DFT results

Within r2SCAN, Pb₃SSe₂ (C2/m, No. 12) is found to have a volume per atom of 29 Å^3/atom.
Within BLYP, ordered Sn₀.₃₇₅Si₀.₆₂₅ (R3m, No. 160) (at 8 GPa) is found to have a volume per atom of 24 Å^3/atom.
NiC₂N₂Se₂ (C2/m, No. 12) was studied in LDA+U, where its volume per atom equals 16 Å^3/atom.
chalcopyrite ZnSnN2 (I-42d) (at 5 GPa) was studied in SevenNet-l3i5+D3(BJ) (machine-learned potential), where its volume per atom equals 13 Å^3/atom.
Cu2SiS3 (Imm2) (-2.25% biaxial strain in the (010) plane) was studied in MS0, where its volume per atom equals 17 Å^3/atom.
Measurements on MgS (Fm-3m) find a volume of 17.61 Å³/atom (diffraction). MgS (P42/mnm) was studied in r2SCAN, where its volume per atom equals 24 Å^3/atom.
In the lab, CsF (Fm-3m) shows a volume of 27.11 Å³/atom (diffraction). B1 CsF was studied in rSCAN, where its volume per atom equals 27 Å^3/atom.
Within r2SCAN+D3(BJ), BaSrHf3S8 (Cm) is found to have a volume per atom of 26 Å^3/atom.
Within HSE06, ordered Si₀.₅Ge₀.₁Sn₀.₄ (R3m, No. 160) (at 1 GPa) is found to have a volume per atom of 26 Å^3/atom.
Within SOGGA, ordered Sn₀.₇₅Ge₀.₂₅O₂ (R-3, No. 148) is found to have a volume per atom of 10 Å^3/atom.
Nb3Mo5 (Amm2) was studied in r2SCAN+SOC, where its volume per atom equals 16 Å^3/atom.
ZnAuCuGeS₄ (I-4, No. 82) was studied in r2SCAN, where its volume per atom equals 20 Å^3/atom.
GeSe₂ (I-42d, No. 122) was studied in rVV10 (remark: doubtful: it relaxed to a cell whose proportions differ from the given one's by over 8%), where its volume per atom equals 28 Å^3/atom.
ordered Ba₁.₅Ca₀.₅Mg (P4/mmm, No. 123) was studied in HISS, where its volume per atom equals 47 Å^3/atom.
Within r2SCAN+D3(BJ)+SOC, SbN₂SeS (C2/m, No. 12) is found to have a volume per atom of 24 Å^3/atom.
Within PBEsol, In₂SrBa₂As₄ (C2/m, No. 12) is found to have a volume per atom of 29 Å^3/atom.
HfAg₃F₇ (Cm, No. 8) was studied in r2SCAN, where its volume per atom equals 14 Å^3/atom.
Within mBEEF, Sr3Ca2ZnN3Cl3 (Cm) is found to have a volume per atom of 21 Å^3/atom.
Experimentally, BeO (P63mc) at ambient pressure has a volume of 6.90 Å³/atom (diffraction). Within r2SCAN+D3(BJ), zinc-blende BeO (at 2 GPa) is found to have a volume per atom of 7 Å^3/atom.
Within BEEF-vdW, Al₃CoTa₂ (R-3m, No. 166) (at 7.5 GPa) is found to have a volume per atom of 14 Å^3/atom.
Within MACE-MPA-0 (machine-learned potential), Mg2ZrPt3 (P4/mmm) is found to have a volume per atom of 17 Å^3/atom.
GeSi₂C₃ (Cm, No. 8) was studied in vdW-DF2, where its volume per atom equals 12 Å^3/atom.
CdMg₅S₂Se₂Te₂ (P1, No. 1) was studied in HSE06, where its volume per atom equals 28 Å^3/atom.
Within PBEsol, CdCu₂SiS₂Te₂ (Fmm2, No. 42) is found to have a volume per atom of 23 Å^3/atom.